Simulation summary

## CaB2S4 (Cc), neutral B_{S} defect (site 2 of 4), 42-atom host supercell
r2SCAN results
remark: doubtful: the result may have an error that comes from the set-up or the analysis
max. atomic spin moment ms: 0.233 μB

## SrAgCrTe3 (010) (P21/m), 8.4 Å thick
PBEsol results
max. atomic spin moment ms: 3.136 μB

## VTaO4 (P21/c), (010) surface, 4.7 Å film
GAM results
max. atomic spin moment ms: 1.926 μB

## HoB12 (001) (Fm-3m), 7.4 Å thick
PBEsol results
max. atomic spin moment ms: 3.564 μB

## TiMn2O6 (P-31m), (10-10) surface, 12.4 Å film
PBEsol+U results
remark: not the ground state
max. atomic spin moment ms: 2.961 μB

## β-LiFePO4
rMS-RPBEl results
max. atomic spin moment ms: 3.669 μB
experiment: LiFePO4 (olivine, orthorhombic, Pnma): ordered moment 4.09 μB (for Fe, quoted from earlier work)

## Rh4CoNi5 (C2/m), (100) surface, 19.1 Å film
HSE06 results
max. atomic spin moment ms: 2.361 μB

## Ni2SiO4 (Fd-3m)
r2SCAN+rVV10 results
max. atomic spin moment ms: 1.659 μB
experiment: Ni2SiO4 (Pnma): ordered moment 2.08 μB (for Ni, 2 K, neutron powder diffraction)